Within GGA-PBEsol, germanium monosulfide (GeS) (R3m) (uniaxial strain ∥ [0001]: -2%) is found to have a strain energy E_s of 1.284 meV/atom and a longitudinal stress in uniaxial tension (+) or compression (−) of -0.990 GPa.

B₂NP (P6̄m2) was studied in PBE+D3(BJ), where its atomic volume equals 13.1 Å^3/atom.

When LiNbO3 (R-3) is measured, the volume is 11.26 Å³/atom (diffraction). Within r2SCAN+D3(BJ), ilmenite LN is found to have an atomic volume of 10.9 Å^3/atom.

A free-standing 2D crystal of diphosphorus trioxide (P₂O₃) was studied in HSE, where its electron affinity (EA) equals 1.79 eV.

Within GGA-PBE, a free-standing 2D crystal of InBiSe₃ is found to have a calculated E_g^dir of 0.678 eV.

Within DFT-LDA, a free-standing 2D crystal of MoTa₃Se₈ is found to have an average nearest-neighbor distance ⟨d_NN⟩ of 2.516 Å, a thickness d from the bottommost to the topmost atom of 3.605 Å, a lattice constant a of 3.362 Å, a b of 11.58 Å and an average nearest-neighbor distance at the 6-coordinate Mo site of 2.567 Å.

K2CdZnAs2 (P-6m2) was studied in GGA-PBEsol, where its atomic volume equals 27.8 Å^3/atom.

Pt₂TiLi (Fm3̄m) was studied in r²SCAN, where its atomic volume equals 14.3 Å^3/atom.

Within PET-OMat-S (machine-learned potential), La2FeNiGa4 (Amm2) is found to have an atomic volume of 20.3 Å^3/atom.

Na6TiMn2F18 (P-3m1) was studied in PBE+U, where its net spin moment equals 0.22 μB per atom.

moschelite (mercury(I) iodide) (external pressure of 2 GPa) was studied in PBE0@PBE, where its calculated E_g^dir equals 2.977 eV.

Co₂VTiSi₂ (P2₁/m) (-2% (001) biaxial strain) was studied in DFT-LDA, where its atomic volume equals 11.6 Å^3/atom.

SiGeN₂O (P2₁) was studied in r²SCAN, where its electron band mass equals 0.42 m0.

In₅P₂As₂Sb (I4̄m2) was studied in PET-OMAD-S (machine-learned potential), where its ΔE_f equals -0.15 eV atom⁻¹.

Within MACE-MPA-0 (machine-learned potential), Ta6WC7 (C2/m) (remark: without LO-TO splitting) is found to have an ω_max(Γ) of 610 cm⁻¹.

Within HSE06@PBE, Cd₃K₂Te₄ (P4̄3m) (external pressure of 1 GPa) is found to have a calculated E_g^dir of 1.550 eV.

Experiment gives CsSnI2Br (phase not stated) an optical gap of 1.37 eV (Tauc plot). Within r²SCAN, CsSnI2Br (Imma) (C2/m order) is found to have a calculated E_g of 0.46 eV.

Within GGA-PBEsol, NiPt₂Re (P4/mmm) is found to have a lowest Γ-point phonon frequency excluding acoustic modes (imaginary reported as negative) of 96.89 cm⁻¹.

In₄PAs₂Sb (Pmm2) was studied in PET-OMAD-S (machine-learned potential), where its Debye temperature (elastic) equals 224.9 K.

Within r2SCAN+rVV10, fcc chromium metal is found to have an electronic density of states near the Fermi level (within about 0.2 eV) of 1.658 states/eV per atom and a ⟨v_F⟩ of 3.354 10⁵ m/s.

In experiments on unstrained Mn2BaSb2 (tetragonal ThCr2Si2-type, I4/mmm), the ordered moment is 3.83 μB (single crystal, for Mn, 6 K, single-crystal neutron diffraction). Within GGA-PBE, Mn₂BaSb₂ (I4/mmm) (uniaxial strain ∥ [110]: +1.2%) (remark: not the ground state) is found to have an electronic density of states near the Fermi level (within about 0.2 eV) of 0.816 states/eV per atom, a spin polarisation in the vicinity of the Fermi level of -41.03 % and a largest atomic spin magnetic moment of 4.089 Bohr magnetons.

GeTi₂O₆ (C2) was studied in GGA-PBE (remark: doubtful), where its electron band mass equals 1.68 m0.

Within revPBE+D3(BJ), AlGa₂As₃ (Imm2) is found to have a calculated E_g^dir of 1.088 eV.

Within vdW-DF-cx, ordered Sn₀.₅Ge₂.₅Pb₂ (Imm2) is found to have an electronic density of states near the Fermi level (within about 0.2 eV) of 0.135 states/eV per atom.